Simulation summary

r2SCAN+D3(BJ) run on La2YScO8 [Cm, No. 8] finished: formation energy = -3.14 eV per atom
r2SCAN+SOC run on In3Al2N4Sb [R3m, No. 160] (remark: doubtful: it includes the strain energy of another functional's geometry) finished: formation energy = -0.43 eV per atom
LDA run on Nb3AsP2 [Fdd2, No. 43] finished: formation energy = -0.99 eV per atom
MS2 run on rock-salt NaCl [Fm-3m] (remark: doubtful: it includes the strain energy of another functional's geometry) finished: formation energy = -1.93 eV per atom [measured: formation enthalpy -411 kJ/mol (298 K, thermochemical table)]